Calculated properties

* tetragonal TiZr₂Cu (P4mm, #99): hybrid DFT (HSE06) calculated bandgap energy 0.00 eV
* trigonal MgSc₂SnO₆ (P3̄m1, #164): GW (G₀W₀@HSE06) calculated bandgap energy 2.93 eV
* rhombohedral Sc₄PtAg₂Ga (R3̄m, #166): vdW-DF-cx calculated bandgap energy 0.00 eV
* triclinic ordered LiAl₀.₅Ga₀.₅S₀.₅Se₁.₅ (P1, #1): hybrid DFT (HSE06) calculated bandgap energy 3.82 eV
* monoclinic SrGe₂I₆ (C2/m, #12), (001)-plane biaxial strain: -2%: hybrid DFT (HSE06) calculated bandgap energy 2.95 eV
* hexagonal Al₄SiC₄, (0001)-plane biaxial strain: -1%: r2SCAN-L calculated bandgap energy 1.30 eV; vs observed: unstrained Al4SiC4 (hexagonal wurtzite-type Al4SiC4, P63mc): band gap = 2.5 eV (phase modulated spectroscopic ellipsometry)
* CuGaO2 (Pna21): hybrid DFT (HSE06) calculated bandgap energy 1.28 eV; vs observed: optical gap = 1.47 eV (at an unstated temperature, by diffuse reflectance, on a powder)
* monoclinic Ga₂BNP₂ (Cm, #8): hybrid DFT (HSE06) calculated bandgap energy 1.09 eV